Volume, by material and method

La3Al2I2 (C2/m). Calculations give 32.47 Å³/atom with r2SCAN+rVV10 and 32.98 Å³/atom with PBE. Measurements give 32.04 Å³/atom (diffraction).

BaNiGe (Pnma). Calculations give 24.69 Å³/atom with a learned potential, on a structure that the potential relaxed and DFT didn't, by a learned potential, on a structure that it relaxed and DFT didn't. In the lab it is 25.03 Å³/atom (293 K, diffraction).

SrBiO2I (Cmcm). Calculations give 24.04 Å³/atom with PBE, 22.48 Å³/atom with PBEsol and 23.34 Å³/atom with HSE06. In the lab it is 22.80 Å³/atom (diffraction).

Li2PtF6 (P42/mnm). Calculations give 10.83 Å³/atom with r2SCAN, 10.94 Å³/atom with PBEsol and 11.61 Å³/atom with PBE. Experiment gives 10.93 Å³/atom (150 K, diffraction).